Calculated properties

crystal, symmetry, case, experiment, theory, remark, result
PdPtNi₂, P4/mmm, -, -, SevenNet-0 (machine-learned potential), without LO-TO splitting, maximum zone-center phonon frequency (no LO-TO splitting) 224 1/cm
KTlI₂, R3m, +4.5% uniaxial strain along [11-20], -, WC, -, min. optical phonon freq. at Γ (imag. as negative) 45.83 1/cm
MgCoMn₃O₈, P6₃mc, -, -, r²SCAN, not the ground state, mean atomic volume 10 Å³/atom
WMo₂S₅Te, P3m1, -, -, GFN1-xTB (tight binding), doubtful: it relaxed to a cell whose proportions differ from the given one's by over 8%, elastic stiffness c13 23.13 GPa; elastic stiffness c33 109.5 GPa; elastic stiffness c44 17.81 GPa; Poisson's ratio from the Hill-averaged bulk and shear moduli 0.252
CuMoO₄-III, P-1, -1.5% biaxial strain in the (010) plane, unstrained CuMoO4 (P-1): volume 11.13 Å³/atom (diffraction), HSE, not the ground state, mean atomic volume 11 Å³/atom
SrPdF6, Fm-3m, +1% biaxial strain in the (001) plane, -, GGA-PBEsol, -, static ε_r 5
BaHBrCl, Pm, +0.5% biaxial strain in the (001) plane, -, r²SCAN+D4, -, static ε_r 8
Al4N3P, Cm, -, -, r²SCAN, -, mean atomic volume 12 Å³/atom